First-principles data

formula, symmetry, system, theory, remark, highest zone-center phonon [cm⁻¹], experiment
SO2, Aea2, at 1 GPa, rVV10, without LO-TO splitting, 1219, SO2 (Aea2) at ambient pressure: highest zone-centre phonon 1322 cm⁻¹ (infrared absorption)
tetragonal Y3Co2Ga, "P4/mmm, No. 123", -2.25% biaxial strain parallel to (001), SevenNet-l3i5 (machine-learned potential), without LO-TO splitting, 190, -
tetragonal NbVC, "P4/nmm, No. 129", -, PET-MAD-S 1.6 (machine-learned potential), without LO-TO splitting, 670, -
rhombohedral ScNiF6, "R-3, No. 148", under an applied pressure of 3 GPa, PET-OMat-S (machine-learned potential), without LO-TO splitting, 608, -
CuAl5, C2/m, -, PET-OMAD-S (machine-learned potential), without LO-TO splitting, 349, -
RbN3, I4/mcm, on the lattice of KN3, r2SCAN, without LO-TO splitting, 2129, unstrained RbN3 (I4/mcm): highest zone-centre phonon 2008 cm⁻¹ (infrared)
TaWPd2, P4mm, -, PBEsol, without LO-TO splitting, 189, -
UCdNAs, R-3m, -, PET-OMat-S (machine-learned potential), without LO-TO splitting, 453, -
rhombohedral Ba2AsPS6, "R3, No. 146", -, rVV10, without LO-TO splitting, 576, -
rhombohedral Pb2ZrNbO6, "R3m, No. 160", -, HSE06, "doubtful: a missing or small moment may come from starting with too little spin, or none; without LO-TO splitting", 762, -
tetragonal Cu2Co2PtNi, "P4/mmm, No. 123", -, PBEsol, without LO-TO splitting, 280, -
rhombohedral Al2NP, "R3m, No. 160", -, vdW-DF2, without LO-TO splitting, 612, -
trigonal AgCu3In2, "P3m1, No. 156", -, PET-OMat-S (machine-learned potential), without LO-TO splitting, 208, -
BaMg2Cu2, I4/mmm, -0.75% uniaxial strain along [001], r2SCAN, without LO-TO splitting, 242, -
cubic Mg2SiO4, "Fd-3m, No. 227", uniaxial [111] strain of +3%, PBEsol, without LO-TO splitting, 800, "unstrained Mg2SiO4 (spinel, Fd-3m): highest zone-centre phonon 837 cm⁻¹ (powder, micro-Raman)"
tetragonal TaIr2In, "I4/mmm, No. 139", -, PET-OMAD-S (machine-learned potential), without LO-TO splitting, 198, -
hexagonal ordered NbSe0.75S0.25, "P-6m2, No. 187", under an applied pressure of 15 GPa, HSE06, without LO-TO splitting, 421, -
orthorhombic PtSi, -, "+6.75% shear, axes [010] and [100]", PBEsol, without LO-TO splitting, 416, -
rhombohedral Pb2Ge2STe3, "R3m, No. 160", -, SevenNet-0 (machine-learned potential), without LO-TO splitting, 199, -
orthorhombic CdZnHg2STe3, "Amm2, No. 38", "under biaxial strain of -2.4% in the (001) plane, other dimensions fixed", PBEsol, without LO-TO splitting, 256, -
rhombohedral Ge5SSe3Te, "R3m, No. 160", -1% biaxial strain parallel to (0001), PBEsol, doubtful: it relaxed to a cell whose proportions differ from the given one's by over 8%; without LO-TO splitting, 240, -
rhombohedral InGaPAs, "R3m, No. 160", -1.5% biaxial strain parallel to (0001), CHGNet 0.3.0 (machine-learned potential), without LO-TO splitting, 240, -
rhombohedral VSn, "R-3m, No. 166", in the unit cell of SiSn, PBEsol, without LO-TO splitting, 541, -
rhombohedral InRhF6, "R-3, No. 148", -, PET-MAD-S 1.6+D3(BJ) (machine-learned potential), without LO-TO splitting, 591, -
HfMoS3Te, P3m1, -, rVV10, without LO-TO splitting, 369, -
tetragonal NbNiGe, "P4/nmm, No. 129", -, PET-OMat-S (machine-learned potential), without LO-TO splitting, 295, -
cubic PdCuIn2, "Fm-3m, No. 225", -, MACE-MPA-0 (machine-learned potential), without LO-TO splitting, 128, -
tetragonal Pt2PdCu3, "P4/mmm, No. 123", -, PBEsol, without LO-TO splitting, 242, -
CdGaSn2, P4/mmm, -, PBEsol, without LO-TO splitting, 127, -
Rb2LiScF6, Fm-3m, -, PBEsol, without LO-TO splitting, 492, -
AgAlS2, P-4m2, at 1 GPa, r2SCAN, without LO-TO splitting, 475, -
tetragonal RbLiMgSe2, "I-4m2, No. 119", -, PET-OMAD-S (machine-learned potential), without LO-TO splitting, 369, -